Sn$_{3}$Ge$_{2}$S$_{2}$Se$_{8}$ (space group Cm), 2D sheet, 1 ML / HSE06+D3 (remark: doubtful) / electron affinity 5.30 eV
Ga$_{4}$AlP$_{4}$As (space group I$\bar{4}$m2), (100) facet, t$_{film}$ = 5.8 Å / DFT (r2SCAN) / electron affinity 4.96 eV
CuAlSSe (space group Cc), (010) facet, t$_{film}$ = 15.3 Å / hybrid DFT (HSE06) / electron affinity 3.41 eV
ZrSe$_{2}$ (space group R$\bar{3}$m), 2D sheet, 1 ML / vdW-DF-cx / electron affinity 5.14 eV [experimental value: ZrSe2 (P-3m1): electron affinity = 5.02 eV ((001) face, photoemission threshold minus known band gap)]
laurionite-type SrHOI, (010) facet, t$_{film}$ = 10.5 Å / hybrid DFT (HSE06) / electron affinity 1.54 eV
Li$_{3}$CuCl$_{4}$ (space group R3m), (11$\bar{2}$0) facet, t$_{film}$ = 7.6 Å / HISS / electron affinity 1.88 eV
CuBiO$_{3}$ (space group P2$_{1}$/c), (001) facet, t$_{film}$ = 16.7 Å / PBEsol+U / electron affinity 4.94 eV
Li$_{3}$SbO$_{4}$ (space group P2/c), (110) facet, t$_{film}$ = 7.6 Å / DFT-PBEsol / electron affinity 3.13 eV
CuSn2GaO4 (space group C2/m), (100) surface, 11.3 Å film / hybrid DFT (HSE06) / electron affinity 3.00 eV
MgHg2SSe2 (space group Cmc21), (010) surface, 10.9 Å film / DFT (LDA) / electron affinity 4.84 eV
BaMnP$_{2}$Se$_{8}$ (space group P$\bar{3}$), (11$\bar{2}$0) facet, t$_{film}$ = 9.1 Å / DFT (r2SCAN) / electron affinity 5.30 eV
Rb$_{2}$CuAuCl$_{2}$Br$_{4}$ (space group I4/mmm), (100) facet, t$_{film}$ = 11.1 Å / hybrid DFT (HSE06) / electron affinity 5.31 eV
BaAu$_{2}$GeTe$_{4}$ (space group I222), (010) facet, t$_{film}$ = 4.0 Å / optPBE-vdW / electron affinity 4.07 eV
ZrS$_{2}$ (space group R$\bar{3}$m), 2D sheet, 3 layers thick / rVV10 / electron affinity 5.59 eV
HgZn$_{2}$O$_{3}$ (space group Fdd2), (010) facet, t$_{film}$ = 5.1 Å / DFT (r2SCAN) / electron affinity 3.87 eV
Cd4HgSTe4 (space group R3m), (11-20) surface, 4.5 Å film / HISS / electron affinity 3.23 eV
SrSnS$_{2}$ (space group Pmn2$_{1}$), (100) facet, t$_{film}$ = 8.3 Å / HLE17 / electron affinity 3.61 eV
SnP2O6F2 (space group P-3), sheet, 1 layer / r2SCAN+D3(BJ) / electron affinity 3.41 eV
CsSnS3, (110) film, about 7 Å thick, with O for the outermost S / DFT-PBEsol / electron affinity 2.70 eV
MoInO4 (space group P21/c), (001) surface, 7.3 Å film / DFT-PBEsol / electron affinity 4.71 eV
Hf2N2Se (space group Immm), (100) surface, 3.6 Å film / DFT (r2SCAN) / electron affinity 3.46 eV
NiVO$_{4}$ (space group C2/m), (001) facet, t$_{film}$ = 6.0 Å / DFT (r2SCAN) / electron affinity 6.96 eV
CsAlSe$_{2}$ (space group C2/c), (001) facet, t$_{film}$ = 16.6 Å / DFT (r2SCAN) / electron affinity 2.29 eV
Ga$_{2}$PBi (space group I$\bar{4}$2d), (110) facet, t$_{film}$ = 8.3 Å / SCAN / electron affinity 3.89 eV